Simulation summary

AuH2RbS2 in Pm, No. 6
functional: DFT-r2SCAN
calculated E_g: 1.5 eV

CaO6RuSb2 in R3, No. 146, [0001] axis strained uniaxially by -4.5%
functional: DFT-PBEsol
calculated E_g: 0.0 eV

LaPtIn4Ga2 in P4/mmm, +3% biaxial strain in the (001) plane
functional: DFT-PBEsol
calculated E_g: 0.0 eV

Bi3SbSeTe5 in R3m, No. 160, +2% (0001) biaxial strain
functional: rev-vdW-DF2
remark: doubtful: the gap is so narrow that the bands may be crossed or inverted
calculated E_g: 0.1 eV

V3Re3Sb2 in R32
functional: rSCAN
calculated E_g: 0.0 eV

Ni2Si in Fm-3m, No. 225, lattice parameters set to Pd2Si values
functional: PBEsol+DMFT
calculated E_g: 0.0 eV
lab value: unstrained Ni2Si (Pnma): band gap = 0 eV (metallic, no gap)

CrH3 in Pm-3m, No. 221
functional: LDA+SOC
calculated E_g: 0.0 eV

RbBrF6 in R-3m, on the lattice of CsBrF6
functional: DFT-r2SCAN
calculated E_g: 4.1 eV

AlPt6Zr in P4/mmm, No. 123
functional: DFT-HSE06
calculated E_g: 0.0 eV

PtS in P42/m, No. 84
functional: DFT-r2SCAN
calculated E_g: 0.4 eV
lab value: PtS (P42/mmc): optical gap = 0.8 eV (298 K)

C16H10ZnN4O2 in P-1, -2.4% uniaxial strain along [100]
functional: HSE06+D3
calculated E_g: 3.4 eV

CrB-type BMn
functional: PBEsol+DMFT
calculated E_g: 0.0 eV
lab value: BMn (Pnma): band gap = 0 eV (a metal, no gap)

Al3MoC4 in R-3m
functional: DFT-r2SCAN
calculated E_g: 0.0 eV

C7H13ClN2O5 in P21/c
functional: PBE0
calculated E_g: 6.9 eV

GeI3 in R-3, No. 148, P = 4 GPa
functional: PBE0
calculated E_g: 3.0 eV

MgPb2S3 in I4/mmm, No. 139, lattice parameters set to Pb2CdS3 values
functional: DFT-HSE06
calculated E_g: 1.9 eV

NbY5Zn6 in Immm, No. 71
functional: DFT-HSE06
calculated E_g: 0.0 eV

BaLaTe2F in P4/nmm
functional: MN15
calculated E_g: 1.8 eV

Pb5STe4 in R-3m
functional: MS2
calculated E_g: 0.6 eV

MgHg4STe4 in Imm2
functional: PBEsol+D3(BJ)
calculated E_g: 0.0 eV

CoRu2 in Cmcm
functional: HSE03
calculated E_g: 0.0 eV

Li3NbS2Se2 in Cmm2, -1.6% biaxial strain in the (100) plane
functional: r2SCANh
calculated E_g: 3.4 eV

Ag3AuTi3 in Cmcm, No. 63, Cmcm-ordered, unlike-pair fraction 56%
functional: optB88-vdW
calculated E_g: 0.0 eV

BaO6Ti2Zr in P4/mmm, No. 123
functional: DFT-PBEsol
calculated E_g: 0.0 eV

AuCu4Ni2 in P-1
functional: optB86b-vdW
calculated E_g: 0.0 eV

Mg2Ni10As3P in C2, +3% biaxial strain in the (010) plane, other dimensions held
functional: HSEsol
calculated E_g: 0.0 eV

ferroelectric LiNbO3 in R3c, +6.75% shear strain between [0001] and [11-20]
functional: DFT (LDA)
calculated E_g: 3.5 eV
lab value: unstrained LiNbO3 (R3c): optical gap = 3.91 eV (UV absorption edge at an absorption coefficient of 20 cm-1)

Ge2N2O in Cmc21, No. 36
functional: PBE0
calculated E_g: 5.2 eV

Mg4La2PtCd in Amm2
functional: AM05
calculated E_g: 0.0 eV

kesterite CdCu2GeSe4
functional: DFT-HSE06
calculated E_g: 1.0 eV
lab value: CdCu2GeSe4 (I-42m): optical gap = 1.2 eV (taken as a direct gap, at 300 K, from a Tauc plot of absorption, on a single crystal)

cinnabar CdTe, strained +1.5% in shear between [11-20] and [1-100]
functional: DFT (LDA)
calculated E_g: 0.6 eV
lab value: unstrained CdTe (sphalerite, F-43m): band gap = 1.5 eV (at Γ)

β′-Cu4Ti
functional: DFT (LDA)
calculated E_g: 0.0 eV